* Cd3ZnTe4 in Cm, +3% biaxial strain in the (001) plane: PET-OMAD-S (machine-learned potential) ΔE vs. the undeformed cell 9.803 meV per atom, ⟨σ_∥⟩ (tension positive) 1.570 GPa
* tetragonal Al₅As₂P₂Sb in I4̄m2, No. 119, at the lattice parameters of Ga₅P₂As₂Sb: PBE calculated band gap E_g 0.98 eV
* Cd5S3Se2 in R3m, +1% biaxial strain in the (0001) plane: HSEsol calculated band gap E_g 1.59 eV
* orthorhombic GeHfO₄ in Cmmm, No. 65: PBEsol E_form -2.65 eV per atom
* rhombohedral Co₂Cu₄Pt in R3m, No. 160, -3.6% equibiaxial strain in (0001): LDA (VWN) total magnetic moment per atom 0.45 μB per atom
* rhombohedral Mg₂O₆SiSn in R3, No. 146: MACE-MPA-0 (machine-learned potential) Voigt–Reuss–Hill shear modulus 84.70 GPa, VRH Young's modulus 214.9 GPa, elastic stiffness constant C11 322.9 GPa, elastic stiffness constant C12 125.0 GPa, elastic stiffness constant C13 66.61 GPa, elastic stiffness constant C33 253.7 GPa
* α-Cr: rev-vdW-DF2 (remark: doubtful) DOS within ~0.2 eV of E_F 0.707 states/eV per atom, average electron speed at the Fermi level 5.315 10⁵ m/s, Voigt–Reuss–Hill shear modulus 115.5 GPa, VRH Young's modulus 303.9 GPa, elastic stiffness constant C11 512.9 GPa, elastic stiffness constant C12 156.2 GPa [experimental value: shear modulus = 115 GPa (polycrystal, 298 K), Young's modulus = 290 GPa (bcc), C11 = 348 GPa (bcc), C12 = 68 GPa (cubic, single crystal, 298 K, adiabatic)]
* Cd3ZnSe2Te2 in P3m1, -4.5% uniaxial strain along [0001], other dimensions held: PBE softest optical mode frequency at q = 0 (negative if unstable) 18.03 cm^-1
* ZnSnO3 in C2/m, +2.4% uniaxial strain along [010]: PBEsol maximum first-shell bond length around oxygen 2.223 Å, average Poisson strain -0.765 %
* Pb6S5Se in P-3m1, +4.5% biaxial strain in the (0001) plane, other dimensions held: PBE CBM effective mass 0.17 m0
* CsMn2P2 in I4/mmm: PBEsol (remark: doubtful: the run may have ended in a false, metastable or unconverged electronic or spin state) DOS within ~0.2 eV of E_F 0.683 states/eV per atom, degree of spin polarisation around E_F -67.04 %, maximum local spin moment 1.689 Bohr magnetons [experimental value: ordered moment = 2.94 μB (for Mn, at 3.5 K, by neutron diffraction, on a powder)]
* FeB-type BMn in Pnma, No. 62: MS2 DOS within ~0.2 eV of E_F 0.382 states/eV per atom, degree of spin polarisation around E_F 23.22 %, maximum local spin moment 1.982 Bohr magnetons
* cubic Ni₃Zn in Pm3̄m, No. 221: WC DOS within ~0.2 eV of E_F 1.032 states/eV per atom, average electron speed at the Fermi level 2.487 10⁵ m/s, degree of spin polarisation around E_F -37.64 %, maximum local spin moment 0.433 Bohr magnetons
* MnFePdNi5 in Pmm2: PBEsol DOS within ~0.2 eV of E_F 0.718 states/eV per atom, degree of spin polarisation around E_F -36.53 %, maximum local spin moment 3.278 Bohr magnetons
* tetragonal CaF₂Na₂O in P4/mmm, No. 123, +0.5% [001] uniaxial strain: HSE06@PBE calculated band gap E_g 3.78 eV
* CoPdBr4, sheet: optB86b-vdW electron work function 5.55 eV
* Mn3GaP in Pm-3m: r2SCAN (remark: not the ground state; doubtful: it includes the strain energy of another functional's geometry) E_form 0.00 eV per atom
* monoclinic Al₃Ga₂InP₆ in Cm, No. 8, +1.6% [001] uniaxial strain: PBEsol calculated direct gap E_g,dir 1.618 eV
* Sn2Si3Ge5 in R3m, -1.5% biaxial strain in the (11-20) plane: PBE strain component in the direction normal to (112̄0) 0.835 %
* zincblende GaSb in F4̄3m, No. 216: LDA estimated Vickers hardness (empirical correlation) 5.216 GPa, longitudinal wave velocity of the polycrystalline aggregate 4.218 km s⁻¹, transverse wave speed c_T in a polycrystalline solid 2.457 km s⁻¹, Debye characteristic temperature from elastic data 267.9 K [experimental value: hardness = 450 kgf/mm² (zincblende), longitudinal speed of sound = 4.3 km/s, transverse speed of sound = 2.52 km/s, Debye temperature = 265 K]
* Ga6P5As in C222: r2SCAN (remark: doubtful) CBM effective mass 0.41 m0
* orthorhombic BaHf₂O₆Sn in Amm2, No. 38, +1% [100] uniaxial strain: PBE calculated band gap E_g 3.44 eV
* hexagonal MoN₂Ti in P6₃/mmc, No. 194, -1% equibiaxial strain in (0001): PET-OMAD-S (machine-learned potential) ΔE vs. the undeformed cell 3.922 meV per atom, ⟨σ_∥⟩ (tension positive) -6.705 GPa
* orthorhombic Al₂InN₃ in Cmc2₁, No. 36, +1% equibiaxial strain in (001): PBE0@PBE calculated direct gap E_g,dir 3.982 eV
* monoclinic Cl₄Hf in P2/c, No. 13: PBE+D3(BJ) calculated band gap E_g 3.96 eV
* HfTa2Nb2N5 in I4mm: SevenNet-0 (machine-learned potential) bulk elastic modulus 317 GPa
* rhombohedral GaInO₄Zn in R3m, No. 160, +2.4% equibiaxial strain in (0001): PBE strain component in the direction normal to (0001) -2.305 %
* cubic Al₄GaHgSe₈ in F4̄3m, No. 216: PET-OMat-S (machine-learned potential) Voigt–Reuss–Hill shear modulus 21.54 GPa, VRH Young's modulus 57.33 GPa, elastic stiffness constant C11 72.20 GPa, elastic stiffness constant C12 48.71 GPa, elastic stiffness constant C44 32.30 GPa, isotropic Poisson ratio (VRH) 0.331
* Pb3ZrTi2O9 in Pmm2, +2% biaxial strain in the (100) plane: r2SCAN (remark: doubtful) CBM effective mass 1.33 m0
* orthorhombic ordered Ge₀.₅Si₀.₅O₂ in Fmmm, No. 69, at 6 GPa: PBE CBM effective mass 0.54 m0
* hexagonal C₂HfSi in P6₃mc, No. 186, +1% equibiaxial strain in (101̄0): PBEsol (remark: doubtful) static dielectric constant κ 19.2
* hexagonal Ba₃N in P6₃/mcm, No. 193, +1% [0001] uniaxial strain: PET-OMat-S (machine-learned potential) cell volume per atom 46.1 A^3/atom